Computed values

Crystal	Space group	Case	Theory	Remark	net spin moment [μB/atom]	experimental value
rhombohedral LaFeAl₂O₆	R32	-	PBE	not the ground state	0.5	-
Ni8CN	Fm-3m	on the lattice of Fe8CN	PBE	-	0.3	-
monoclinic Cr₂SO₄F₂	C2/c	-	PBE+U	-	0.0	-
monoclinic Cu₂CoSnSe₄	C2	+3% biaxial strain in the (001) plane	r²SCAN	-	0.0	-
orthorhombic LiLaVAs₂	Pmmm	+1.2% biaxial strain in the (100) plane	PBEsol	-	0.4	-
rhombohedral RuCoNi₂Al₄	R3̄m	+1.6% biaxial strain in the (0001) plane, other dimensions held	revPBE	-	0.2	-
hexagonal FeNbS₄	P6̄m2	-	PBE	-	0.3	-
ZrCoH3	Cmcm	-	optB86b-vdW	-	0.1	-
ilmenite-type MnSnO₃	-	at 9 GPa	PBEsol	-	0.0	-
rhombohedral PbGeMo₂Te₆	R3	+2% biaxial strain in the (0001) plane	LDA	-	0.4	-
D022 VPt₃	-	-3% uniaxial strain along [110]	PBEsol	-	0.1	unstrained VPt3 (I4/mmm): saturation moment per atom 0.025 μB (4.2 K, high-field magnetization to 150 kOe)
LiCaCrF6	P-31c	+2.25% shear strain between [1-100] and [0001]	PBEsol+U	-	0.3	-